crystal; symmetry; system; experiment; functional; remark; result
rutile iron(II) fluoride; P4₂/mnm, No. 136; -; ordered moment 4.05 μB (rutile, powder, for Fe, neutron diffraction); LDA+U; -; largest spin moment on one atom 3.592 μB
In₄P₃Sb; P3m1, No. 156; -; -; PET-OMat-S (machine-learned potential); -; bulk modulus 49 GPa
Si4Ge3C; P-43m; +2% uniaxial strain along [111]; -; GGA-PBE; -; volume 19 Å³/atom
titanium tungsten germanide (Ti₂WGe₆); C222, No. 21; (001) in-plane biaxial strain of +1.5%; -; r²SCAN; -; "density of states within about 0.2 eV of the Fermi level 0.293 states/eV per atom; energy relative to the unstrained cell 6.325 meV/atom; mean in-plane stress, positive in tension 4.392 GPa"
zinc-blende CuCl; F-43m; -; highest zone-centre phonon 166 cm⁻¹ (4.2 K, inelastic neutron scattering); RPBE; without LO-TO splitting; top optical phonon 103 cm-1
LaScO3; P3m1; on the lattice of LaLuO3; unstrained LaScO3 (Pnma): band gap 6.0 eV (onset of optical conductivity); r²SCAN; -; calculated band gap 3.8 eV
magnesium europium cadmium carbide (Mg₁₅Eu₆Cd₈C); Fm3̄m, No. 225; -; -; PBE+U; -; volume 26 Å³/atom
RbAgIn2Br8; P-1; at 4 GPa; -; GGA-PBEsol; -; volume 27 Å³/atom